## TaZr2C3 (I4/mmm)
PBE results
density of states within about 0.2 eV of the Fermi level: 0.235 states/eV per atom

## SrAg4BaO4 (C2)
MACE-MPA-0 (machine-learned potential) results
volume: 19.3 Å³ per atom

## TiAuCu2 (P4/mmm)
PBE results
net magnetic moment: 0.14 μB per atom

## Mo3Mn3Pt2 (P-6m2), ε_[1-100] = +0.8%, uniaxial
PET-MAD-S 1.6 (machine-learned potential) results
energy relative to the unstrained cell: 0.566 meV/atom
uniaxial stress, positive in tension: 1.598 GPa

## Hf3ZrTi4Si8 (Pm)
PET-OMat-S (machine-learned potential) results
bulk modulus: 146 GPa

## Ni3Cu4 (I4/mmm)
WC results
density of states within about 0.2 eV of the Fermi level: 0.891 states/eV per atom
spin polarisation near the Fermi level: -39.52 %
largest spin moment on one atom: 0.412 μB

## GeSi3 (P3m1), +2% biaxial strain parallel to (10-10), zero out-of-plane strain
PBEsol0 results
calculated band gap: 1.51 eV

## Mg2Pb2TeSe3 (R3m)
PBEsol results
formation energy: -0.62 eV per atom

## Y2CoC4 (Ibam)
PBE results
largest spin moment on one atom: 0.320 μB

## rock-salt chromium nitride (Fm-3m), ε_[111] = -1%, uniaxial
PBE results
remark: not the ground state
mean Fermi velocity: 2.163 10⁵ m/s
spin polarisation near the Fermi level: 71.54 %
largest spin moment on one atom: 2.436 μB
energy relative to the unstrained cell: 0.681 meV/atom
uniaxial stress, positive in tension: -2.368 GPa
experiment: unstrained CrN (Fm-3m): ordered moment 2.4 μB (for Cr, in the orthorhombic phase below the Néel point, by neutron diffraction)

## ReMn2Sn (Fm-3m)
PET-OMat-S (machine-learned potential) results
remark: without LO-TO splitting
highest zone-center phonon frequency: 240 cm⁻¹

## Mg4GeSiO8 (P3m1), +1.6% [0001] uniaxial strain, lateral dimensions fixed
PBEsol results
hole mass (harmonic mean over directions): 3.836 m_e
energy relative to the unstrained cell: 2.574 meV/atom
uniaxial stress, positive in tension: 5.187 GPa